We ran r2SCAN+rVV10 on beta-GaS (P6$_3$/mmc) and found that its formation energy per atom is -0.77 eV per atom. In the lab, it shows a formation enthalpy of -210 kJ/mol (298 K). We ran DFT-r2SCAN on BaMo(PO4)2 (C2/m) and found that its max. atomic moment is 1.06 Bohr magnetons, its J$_s$ is 0.00 T and its energy gain of the FM state over the most stable alternative spin configuration is -5 meV per magnetic atom. Experiment gives BaMo(PO4)2 (C2/m) an ordered moment of 1.42 μB (monoclinic yavapaiite-type, for Mo, 1.5 K, neutron powder diffraction). We ran r2SCAN+rVV10 on the (111) facet of CsCl-type ScPd and found that its WF is 3.49 eV. We ran DFT-HSE06 on LiTm$_2$AsS$_2$ (P$\bar{3}$m1) (remark: 4f levels left out) and found that its calculated direct band gap is 2.21 eV.